DFT results

| Crystal | Symmetry | Method | Result | measured |
|---|---|---|---|---|
| Heusler ScNi2Sn | Fm-3m | GGA-PBEsol | elastic constant C44 80.80 GPa; Poisson's ratio (Hill average) 0.323; longitudinal speed of sound in a polycrystal 5.280 km/s; transverse speed of sound in a polycrystal 2.699 km/s; elastic Debye temperature 367.2 K | - |
| HfPd2Li | Fm-3m | GGA-PBEsol | elastic constant C44 37.12 GPa; Poisson's ratio (Hill average) 0.456 | - |
| CaRh2P2 | I4/mmm | PET-OMAD-S (machine-learned potential) | elastic constant C44 81.12 GPa; Poisson's ratio (Hill average) 0.270; longitudinal speed of sound in a polycrystal 6.006 km/s; transverse speed of sound in a polycrystal 3.372 km/s; elastic Debye temperature 450.4 K | - |
| trigonal GaBP2 | P3m1, no. 156 | PET-OMAD-S (machine-learned potential) | elastic constant C44 60.74 GPa; Poisson's ratio (Hill average) 0.240; Vickers hardness (empirical estimate) 10.12 GPa; longitudinal speed of sound in a polycrystal 7.167 km/s; transverse speed of sound in a polycrystal 4.191 km/s; elastic Debye temperature 554.9 K | - |
| tetragonal W2Nb2CN | P4mm, no. 99 | PET-MAD-S 1.6 (machine-learned potential) | elastic constant C44 125.6 GPa; Poisson's ratio (Hill average) 0.280; longitudinal speed of sound in a polycrystal 5.978 km/s; transverse speed of sound in a polycrystal 3.304 km/s; elastic Debye temperature 468.9 K | - |
| half-Heusler TiRhSb | F-43m | LDA | elastic constant C44 66.66 GPa; Poisson's ratio (Hill average) 0.335; longitudinal speed of sound in a polycrystal 5.478 km/s; transverse speed of sound in a polycrystal 2.726 km/s; elastic Debye temperature 346.2 K | - |
| Au | Fm-3m | GGA-PBEsol | elastic constant C44 34.89 GPa; Drude plasma energy (mean over directions) 8.930 eV; resistivity times mean free path, ρλ (mean over directions) 8.359 10⁻¹⁶ Ω m²; Poisson's ratio (Hill average) 0.435; longitudinal speed of sound in a polycrystal 3.278 km/s; transverse speed of sound in a polycrystal 1.110 km/s | C44 = 42 GPa (fcc, 298 K), plasma energy = 8.83 eV (optical constants), Poisson's ratio = 0.42 (hard drawn), longitudinal speed of sound = 3240 m/s, or 3.24 km/s (293 K, hard-drawn), transverse speed of sound = 1.2 km/s (polycrystal, 295 K) |
| TaNb2CN2 | P-6m2 | SevenNet-l3i5 (machine-learned potential) | elastic constant C44 137.8 GPa; Poisson's ratio (Hill average) 0.298; longitudinal speed of sound in a polycrystal 7.277 km/s; transverse speed of sound in a polycrystal 3.900 km/s; elastic Debye temperature 578.2 K | - |